Simulation summary

[optB88-vdW] monoclinic cesium dihydrogen phosphate (P2_1/m, #11): atomic volume = 14.3 Å³ per atom; vs lab value: volume 14.67 Å³/atom (diffraction)
[MACE-MPA-0 (a learned potential that was trained on PBE), at its own relaxed structure and not DFT's] beta-gallium(II) sulfide (P6_3/mmc, #194): ΔEf = -0.66 eV per atom; vs lab value: formation enthalpy -196 kJ/mol
[LDA] Cu3SbSe4 (I-42m): atomic volume = 21.4 Å³ per atom; vs lab value: volume 22.59 Å³/atom (diffraction)
[PBE+U] NdVO4 (I41/amd): highest zone-center phonon frequency with LO-TO splitting = 916 cm⁻¹
[PBE+D3] orthorhombic lithium metagermanate (Li2GeO3) (Cmc2_1, #36) (remark: the highest polar mode's): transverse optical phonon frequency at the Γ point = 780 cm⁻¹
[HSE] rhombohedral chromic sulfate (Cr2(SO4)3) (R-3, #148): atomic volume = 12.6 Å³ per atom; vs lab value: volume 12.30 Å³/atom (diffraction)
[revTPSS] tetragonal HfAg (P4/nmm, #129): atomic volume = 18.8 Å³ per atom
[vdW-DF-cx] γ-nickel: total magnetic moment per atom = 0.64 μ_B/atom; vs lab value: saturation moment per atom 0.6 μB (bulk)
[OFR2] D019 Mg0.75Cd0.25: lattice parameter a = 6.200 angstrom, cell length c = 5.001 angstrom; vs lab value: a = 6.306, c = 5.08 Å (DO19)
[rev-vdW-DF2] chalcopyrite cadmium tin arsenide: second-order elastic constant C33 = 67.7 GPa, second-order elastic constant C44 = 30.9 GPa, second-order elastic constant C66 = 30.3 GPa
[LAK] orthorhombic cadmium orthosilicate (Cd2SiO4) (Fddd, #70): lattice parameter a = 6.068 angstrom, lattice parameter b = 9.919 angstrom, cell length c = 11.980 angstrom; vs lab value: a = 6.011 Å (single crystal, single-crystal X-ray diffraction, on the paper's own axes)
[evGW0] ilmenite sodium bismuthate, on the r2SCAN structure: theoretical E_gap = 3.26 eV; vs lab value: band gap 2.6 eV
[r²SCAN] Nb3Br8 (R-3m): atomic volume = 27.1 Å³ per atom; vs lab value: volume 25.64 Å³/atom (diffraction)
[r²SCAN] brownmillerite Sr2Co2O5 (Ima2, #46): spin contribution to the Co magnetic moment = 2.69 μ_B, spin contribution to the O magnetic moment = 0.30 μ_B; vs lab value: ordered moment 3.12 μB (for Co, give or take 0.13, the larger of two, on the octahedral site, at 10 K, by neutron diffraction, on a powder)
[r²SCAN0] trigonal SrMn2As2 (P-3m1, #164): atomic volume = 24.0 Å³ per atom
[LAK] rhombohedral silver orthoperiodate (Ag5IO6) (R-3c, #167): lattice parameter a = 6.036 angstrom, cell length c = 32.852 angstrom; vs lab value: a = 5.937, c = 32.147 Å (diffraction)